Relaxed structures from a DFT study of BAs (F-43m) with Te on 6.25% of the As sites (2.3×10²¹ cm⁻³); periodic array of neutral dopants, at the undoped r2SCAN lattice

They can include metastable forms, forms that only their symmetry keeps from distorting, and reference structures, such as a clean host or a free molecule. Many lattices were held, and may come from another functional.

A doped cell (B16As15Te), relaxed in r2SCAN on the undoped crystal's lattice:
{"group": "I-43m", "cell": {"a": 9.569}, "sites": [["As", "6b", 0, 0, 0.5], ["As", "24g", 0.0002, 0.2524, 0.2524], ["B", "8c", 0.1341, 0.1341, 0.8659], ["B", "24g", 0.1238, 0.1238, 0.3751], ["Te", "2a", 0, 0, 0]]}
